Cr2AlC MAX phase [P63/mmc] was studied in PBEsol, Reuss's bound at 300 K, where its PBEsol Reuss bulk modulus K_R at 300 K equals 192.6 GPa. As measured, it has a bulk modulus of 166 GPa (compression in a diamond-anvil cell). Within PBEsol, Reuss's bound at 300 K, KBaOs4P4 [Cmmm] is found to have a PBEsol Reuss bulk modulus K_R at 300 K of 70 GPa.